MACE-MPA-0 (machine-learned potential) run on Mg2SiGeO6 in Cm finished: shear modulus (Hill average) = 39.94 GPa, Young's modulus (Hill average) = 109.5 GPa, highest zone-centre vibration of the computed cell = 888.0 cm⁻¹, energy of mixing from MgGeO3 and MgSiO3 in the C2/m structure = 7.262 meV/atom, Poisson's ratio (Hill average) = 0.370, longitudinal speed of sound in a polycrystal = 6.880 km/s
DFT-PBE run on arsenopyrite (iron arsenic sulfide), (001) surface, 8.0 Å film (remark: doubtful) finished: work function = 4.9 eV
DFT-PBE run on Ni2HgSi (110) in P4/mmm, 12.1 Å film finished: work function = 4.7 eV
PBE+D3(BJ) run on sodium sulphide (Na2S), (111)-oriented slab, about 11 Å thick, with K for the outermost Na finished: electron affinity = 0.9 eV
MACE-MPA-0 (machine-learned potential) run on Mg2CdZnO4 in P4mm finished: elastic constant C44 = 57.98 GPa
SevenNet-0 (machine-learned potential) run on ScInN2 in P4/mmm (remark: without LO-TO splitting) finished: top optical phonon = 445 cm⁻¹
PET-OMAD-S (machine-learned potential) run on CuAu-type LiBi (110), 11.8 Å film finished: surface energy = 0.4 J/m²
DFT-r2SCAN run on ZrPt3Si4 in Pm, point defect As_Si (site 3 of 4), 1 in 16 finished: density of states within about 0.4 eV of the Fermi level = 0.432 states/eV per atom
DFT-PBE run on Cu2InAl3 (110) in Fmm2, 8.8 Å film finished: surface energy = 0.8 J/m²
DFT-PBE run on Ruddlesden–Popper potassium tetrafluoronickelate(II), point defect Mg_Ni, 1 in 4 finished: net spin moment of the cell = 2 μB, largest spin moment on one atom = 1.642 μB
DFT-PBE run on TiNbSi4 in Amm2 finished: lattice constant a = 3.594 Å, lattice constant b = 3.552 Å, lattice constant c = 13.79 Å, density = 4.774 g/cm³, mean distance to the nearest neighbour = 2.518 Å, shortest distance between two atoms = 2.419 Å
PBE+SOC run on WC-type niobium nitride (11-20), 4.4 Å film finished: work function = 3.4 eV [experimental value: NbN (phase not stated): work function 3.92 eV]
HSE06@PBE run on Sn3GeO8 in Cmmm finished: calculated widest gap near the Fermi level = 2.304 eV, calculated gap between filled and empty levels = 2.304 eV
LAK run on cubic BAs in F-43m, (110) surface, 6.8 Å film finished: electron affinity = 4.7 eV
DFT-PBE run on ScAlN2 in P3m1 finished: volume = 13 Å³ per atom
MACE-MPA-0 (machine-learned potential) run on FeTaO4 in P21/c (remark: not the ground state; without LO-TO splitting) finished: top optical phonon = 802 cm⁻¹
PET-OMat-S (machine-learned potential) run on Pb2O3 in P21/c finished: volume = 16 Å³ per atom [experimental value: volume 15.28 Å³/atom (diffraction)]
AM05 run on HfPdAl in F-43m, (110) surface, 6.5 Å film finished: work function = 3.5 eV
DFT-r2SCAN run on LuYTa2O8 in C2 finished: calculated widest gap near the Fermi level = 4.644 eV, calculated gap between filled and empty levels = 4.644 eV
MACE-MPA-0 (machine-learned potential) run on Ga3Al2As4Sb in Cm, neutral Sb-on-Ga antisite (site 1 of 3), 30-atom cell, from the pure elements finished: defect formation energy = 1.6 eV
DFT-PBEsol run on TiWO5 in Cc, point defect Ta_W, 1 in 4 finished: net spin moment of the cell = 0.995 μB, largest spin moment on one atom = 0.187 μB
PET-OMat-S+D3(BJ) (machine-learned potential) run on α-titanium nitride bromide in Pmmn finished: volume = 18 Å³ per atom [experimental value: volume 18.26 Å³/atom (diffraction)]
DFT-PBEsol run on CsRbAg2F6 in I422 finished: calculated band gap = 0.0 eV
r2SCAN+D3(BJ)-ATM+SOC run on cubic tin monophosphide, point defect Al_Sn, 1 in 16 finished: density of states within about 0.4 eV of the Fermi level = 0.302 states/eV per atom